Calculated properties

When vanadium monoselenide (VSe) (Cmcm) ((001) plane strained biaxially by +3%) is calculated with DFT-PBEsol, the longest Se–neighbour distance in the first coordination sphere is 2.594 angstrom and the strain perpendicular to the (001) plane is -3.400 %.

When tantalum arsenide (TaAs) (Fm3̄m) is calculated with SCAN, the theoretical band gap is 0.0 eV.

We ran DFT-PBEsol on AuAg2Cl3 (Cmcm) and found that its theoretical minimum direct band gap is 0.219 eV.

When RbLuSe₂ (R3̄m) ([0001] axis strained uniaxially by -3%) is calculated with DFT-PBE, the a is 4.195 angstrom, the unit-cell parameter c is 23.22 angstrom, the calculated density is 5.890 g cm⁻³, the average nearest-neighbor distance ⟨dNN⟩ is 2.983 angstrom, the shortest bond length from Lu to its first coordination sphere is 2.847 angstrom and the longest Lu–neighbour distance in the first coordination sphere is 2.847 angstrom. Experiment gives unstrained RbLuSe2 (R-3m) a = 4.129, c = 23.614 Å (153 K, diffraction).